Q: What does r2SCAN, from the elastic constants give for Li2Si2O5 in Ccc2, No. 37?
A: The longitudinal elastic wave velocity of the polycrystalline aggregate is 7.88 km s⁻¹, the transverse elastic wave velocity v_t of the polycrystalline material is 4.62 km s⁻¹ and the elastic Debye temperature is 678 K.

Task: estimate the r2SCAN+U, from the elastic constants result for Li2VF4 in Imma.
Answer: longitudinal elastic wave velocity of the polycrystalline aggregate 5.58 km s⁻¹, transverse elastic wave velocity v_t of the polycrystalline material 2.90 km s⁻¹ and elastic Debye temperature 439 K

Task: estimate the r2SCAN, from the elastic constants result for Co3Be2B in Cmmm, No. 65.
Answer: longitudinal elastic wave velocity of the polycrystalline aggregate 8.07 km s⁻¹, transverse elastic wave velocity v_t of the polycrystalline material 4.70 km s⁻¹ and elastic Debye temperature 775 K

Task: estimate the r2SCAN, from the elastic constants result for orthorhombic MnFeP in Pnma, No. 62.
Answer: longitudinal elastic wave velocity of the polycrystalline aggregate 7.02 km s⁻¹, transverse elastic wave velocity v_t of the polycrystalline material 4.01 km s⁻¹ and elastic Debye temperature 585 K

Q: What does r2SCAN+U, from the elastic constants give for Ni34Zr3O40 in I4/mmm, No. 139?
A: The longitudinal elastic wave velocity of the polycrystalline aggregate is 6.91 km s⁻¹, the transverse elastic wave velocity v_t of the polycrystalline material is 3.83 km s⁻¹ and the elastic Debye temperature is 594 K.

Q: What does r2SCAN, from the elastic constants give for In2SnTe in I-42d, No. 122?
A: The longitudinal elastic wave velocity of the polycrystalline aggregate is 3.29 km s⁻¹, the transverse elastic wave velocity v_t of the polycrystalline material is 1.77 km s⁻¹ and the elastic Debye temperature is 175 K.

Task: estimate the r2SCAN, from the elastic constants result for La2SnO5 in Pnma, No. 62.
Answer: longitudinal elastic wave velocity of the polycrystalline aggregate 5.67 km s⁻¹, transverse elastic wave velocity v_t of the polycrystalline material 2.95 km s⁻¹ and elastic Debye temperature 385 K

Task: estimate the r2SCAN, from the elastic constants result for EuY2O4 in Fd-3m.
Answer: longitudinal elastic wave velocity of the polycrystalline aggregate 5.64 km s⁻¹, transverse elastic wave velocity v_t of the polycrystalline material 2.85 km s⁻¹ and elastic Debye temperature 373 K

Q: What does r2SCAN, from the elastic constants give for BaPdS2 in Cmcm, No. 63?
A: The longitudinal elastic wave velocity of the polycrystalline aggregate is 3.77 km s⁻¹, the transverse elastic wave velocity v_t of the polycrystalline material is 1.96 km s⁻¹ and the elastic Debye temperature is 217 K.

Q: What does r2SCAN, from the elastic constants give for Be2PN3 in Cmc2_1, No. 36?
A: The longitudinal elastic wave velocity of the polycrystalline aggregate is 12.34 km s⁻¹, the transverse elastic wave velocity v_t of the polycrystalline material is 7.77 km s⁻¹ and the elastic Debye temperature is 1281 K.

Q: What does r2SCAN+U, from the elastic constants give for ZnMoO4 in P2/c, No. 13?
A: The longitudinal elastic wave velocity of the polycrystalline aggregate is 5.96 km s⁻¹, the transverse elastic wave velocity v_t of the polycrystalline material is 2.64 km s⁻¹ and the elastic Debye temperature is 392 K.

Task: estimate the r2SCAN, from the elastic constants result for Hg2ZnS3 in Cmc2_1, No. 36.
Answer: longitudinal elastic wave velocity of the polycrystalline aggregate 3.72 km s⁻¹, transverse elastic wave velocity v_t of the polycrystalline material 1.75 km s⁻¹ and elastic Debye temperature 203 K

Task: estimate the r2SCAN, from the elastic constants result for CaTe3O8 in C2/c.
Answer: longitudinal elastic wave velocity of the polycrystalline aggregate 4.73 km s⁻¹, transverse elastic wave velocity v_t of the polycrystalline material 2.85 km s⁻¹ and elastic Debye temperature 384 K

Task: estimate the r2SCAN, from the elastic constants result for HgBeSe2 in I-42d.
Answer: longitudinal elastic wave velocity of the polycrystalline aggregate 3.88 km s⁻¹, transverse elastic wave velocity v_t of the polycrystalline material 2.08 km s⁻¹ and elastic Debye temperature 243 K

Task: estimate the r2SCAN, from the elastic constants result for Zr3GeO8 in I-42m.
Answer: longitudinal elastic wave velocity of the polycrystalline aggregate 7.14 km s⁻¹, transverse elastic wave velocity v_t of the polycrystalline material 3.28 km s⁻¹ and elastic Debye temperature 476 K

Q: What does r2SCAN+U, from the elastic constants give for HfV2O6 in C2/m, No. 12?
A: The longitudinal elastic wave velocity of the polycrystalline aggregate is 5.08 km s⁻¹, the transverse elastic wave velocity v_t of the polycrystalline material is 2.84 km s⁻¹ and the elastic Debye temperature is 360 K.

Q: What does r2SCAN, from the elastic constants give for Cu2GaTe3 in Cc?
A: The longitudinal elastic wave velocity of the polycrystalline aggregate is 3.72 km s⁻¹, the transverse elastic wave velocity v_t of the polycrystalline material is 1.82 km s⁻¹ and the elastic Debye temperature is 202 K.

Task: estimate the r2SCAN, from the elastic constants result for LiTaO2 in P63/mmc.
Answer: longitudinal elastic wave velocity of the polycrystalline aggregate 5.89 km s⁻¹, transverse elastic wave velocity v_t of the polycrystalline material 3.51 km s⁻¹ and elastic Debye temperature 528 K

Task: estimate the r2SCAN, from the elastic constants result for CaFe2O4-type SrY2O4.
Answer: longitudinal elastic wave velocity of the polycrystalline aggregate 6.31 km s⁻¹, transverse elastic wave velocity v_t of the polycrystalline material 3.58 km s⁻¹ and elastic Debye temperature 482 K
When it is measured, the longitudinal speed of sound is 6.175 km/s (polycrystal, 99% dense, ultrasonic pulse-echo), the transverse speed of sound is 3.479 km/s (polycrystal, 99% dense, ultrasonic pulse-echo) and the Debye temperature is 471 K (polycrystal, 99% dense, from elastic constants, from ultrasonic speeds of sound).

Q: What does r2SCAN, from the elastic constants give for ordered HgSn0.5Si0.5As2 in I-4, No. 82?
A: The longitudinal elastic wave velocity of the polycrystalline aggregate is 3.84 km s⁻¹, the transverse elastic wave velocity v_t of the polycrystalline material is 2.08 km s⁻¹ and the elastic Debye temperature is 230 K.

Q: What does r2SCAN, from the elastic constants give for wurtzite-kesterite Ag2ZnSiS4?
A: The longitudinal elastic wave velocity of the polycrystalline aggregate is 4.65 km s⁻¹, the transverse elastic wave velocity v_t of the polycrystalline material is 2.17 km s⁻¹ and the elastic Debye temperature is 263 K.

Task: estimate the r2SCAN, from the elastic constants result for Ca2Nb2O7 in P-1, No. 2.
Answer: longitudinal elastic wave velocity of the polycrystalline aggregate 5.15 km s⁻¹, transverse elastic wave velocity v_t of the polycrystalline material 2.73 km s⁻¹ and elastic Debye temperature 354 K

Task: estimate the r2SCAN+rVV10, from the elastic constants result for AgMg2InS4 in Cm.
Answer: longitudinal elastic wave velocity of the polycrystalline aggregate 4.68 km s⁻¹, transverse elastic wave velocity v_t of the polycrystalline material 2.14 km s⁻¹ and elastic Debye temperature 251 K

Task: estimate the r2SCAN, from the elastic constants result for Ge3Sb4O12 in I-43d, No. 220.
Answer: longitudinal elastic wave velocity of the polycrystalline aggregate 4.13 km s⁻¹, transverse elastic wave velocity v_t of the polycrystalline material 2.72 km s⁻¹ and elastic Debye temperature 355 K